Simulation summary

1. Pt2Pd2GeSi3 [Pm]: PET-OMat-S (machine-learned potential) (remark: without LO-TO splitting) maximum zone-center phonon frequency (no LO-TO splitting) 374 1/cm
2. rhombohedral graphite (C) [R-3m], (0001) biaxial strain, ε = -1%: r2SCAN+rVV10 strain energy per atom 7.409 meV atom⁻¹, direction-averaged in-plane stress σ_ip (positive for tension) -13.55 GPa
3. Cd2SSe [P3m1], in the unit cell of Hg2SSe: PET-OMat-S (machine-learned potential) bulk modulus 41 GPa
4. YFe5 [P6/mmm]: DFT (PBEsol) cell volume per atom 13.5 Å³ per atom; vs observed: volume 13.90 Å³/atom (diffraction)
5. GePb2C3 [P3m1]: rev-vdW-DF2 ρ 9.202 g/cm³, mean nearest-neighbour distance 2.041 Å, lattice constant a 3.088 Å, cell parameter along the c axis 11.43 Å, average distance from the Pb site to its first coordination shell 2.389 Å
6. NbVO5 [Pnma], (001) biaxial strain, ε = +1.2%: MACE-MPA-0+D3(BJ) (machine-learned potential) strain energy per atom 2.234 meV atom⁻¹, direction-averaged in-plane stress σ_ip (positive for tension) 1.726 GPa
7. SnSe [Cmcm], uniaxial ε_[100] = -1.5%, ε_⊥ = 0: rVV10 (remark: without LO-TO splitting) maximum zone-center phonon frequency (no LO-TO splitting) 153 1/cm
8. MoSi4C5 [P3m1], uniaxially strained by +1.5% along [0001]: GFN1-xTB (tight binding) cell volume per atom 12.0 Å³ per atom
9. Ga4SeS3 [P3m1], (0001) biaxial strain, ε = +1.5%: PBE+D3(BJ) lattice constant a 3.704 Å, cell parameter along the c axis 15.45 Å, ρ 4.109 g/cm³, mean nearest-neighbour distance 2.401 Å, d_min(S–first shell) 2.381 Å, maximum distance from S to its first-shell neighbors 2.384 Å
10. CaH2O2, 2D sheet: r2SCAN meta-GGA direction-averaged hole mass m_h (harmonic mean) 1.352 m₀
11. K3TaO8 [I-42m], (001) biaxial strain, ε = -0.75%: DFT-LDA (remark: doubtful) direction-averaged hole mass m_h (harmonic mean) 3.478 m₀
12. ScN [P6_3/mmc], [0001], [1-100] shear strain component = +3.38%: vdW-DF-cx direction-averaged hole mass m_h (harmonic mean) 0.332 m₀, strain energy per atom 6.238 meV atom⁻¹, shear stress component 4.465 GPa
13. Ta4WTi2C7 [Cm]: r2SCAN+rVV10 (remark: doubtful: it includes the strain energy of another functional's geometry) ΔH_f -0.74 eV/atom
14. Ga2SeS [P-3m1], P-3m1-type order, 17% pairs of dissimilar atoms: MACE-MPA-0+D3(BJ) (machine-learned potential) cell volume per atom 23.6 Å³ per atom
15. LiCuCl2 [R-3m], under an applied pressure of 6 GPa: r2SCAN+D3(BJ) direction-averaged hole mass m_h (harmonic mean) 1.530 m₀
16. Pb4SnS3Te2 [I4mm], (001) biaxial strain, ε = +1.5%: SevenNet-l3i5 (machine-learned potential) strain energy per atom 4.355 meV atom⁻¹, direction-averaged in-plane stress σ_ip (positive for tension) 1.501 GPa
17. MgHgAsBr [R3m]: DFT-LDA cell volume per atom 28.4 Å³ per atom
18. Ba2Pd4PSb3 [P4mm], in the unit cell of Ba2Pd4PAs3: PW91 average DOS within approximately ±0.2 eV of the Fermi level 0.386 states/eV per atom
19. Y2InGaO6 [P-6m2], [11-20], [0001] shear strain component = +2.4%: PBE0@PBE calculated minimum vertical band gap 4.667 eV
20. PdNi [Fd-3m]: r2SCAN meta-GGA magnetic moment per atom 0.58 μ_B/atom
21. Mg6S3Te2Se [P31m]: DFT (PBE) electron effective mass m* 0.24 m₀
22. HfZrO4 [I4_1/a]: r2SCAN meta-GGA ΔE (vs. C2/m phase) -1.70 meV atom⁻¹
23. Al5PAs2Sb2 [Cm]: r2SCAN meta-GGA (remark: doubtful: it includes the strain energy of another functional's geometry) ΔH_f -0.47 eV/atom
24. H2ZnO2, 2D sheet, +1% equibiaxial in-plane strain: DFT (PBEsol) E_vac − E_VBM 3.85 eV
25. CaMgOS [R3m], under an applied pressure of 7.5 GPa: GW (G₀W₀@PBEsol) calculated minimum vertical band gap 3.964 eV
26. NbVN2 [P4/mmm]: MACE-MPA-0 (machine-learned potential) cell volume per atom 9.9 Å³ per atom
27. NiAs-type BiNi: DFT (PBEsol) cell volume per atom 18.9 Å³ per atom
28. ZrCo2 [Fd-3m]: DFT-LDA cell volume per atom 12.8 Å³ per atom; vs observed: volume 13.89 Å³/atom (diffraction)
29. Ni2AgIn3 [Cmmm]: DFT-LDA average DOS within approximately ±0.2 eV of the Fermi level 0.488 states/eV per atom
30. Sn5Ge11 [Pmm2]: MACE-MPA-0 (machine-learned potential) cell volume per atom 26.7 Å³ per atom
31. 18R-ZnS [R3m], -0.5% uniaxial strain along [0001]: Stillinger-Weber (force field) strain energy per atom 0.103 meV atom⁻¹, tension-positive uniaxial stress -0.334 GPa
32. RbLi6BiO6 [R-3m]: MACE-MPA-0 (machine-learned potential) wavenumber of the lowest-lying optical phonon at the Brillouin zone centre (negative if imaginary) 80.07 1/cm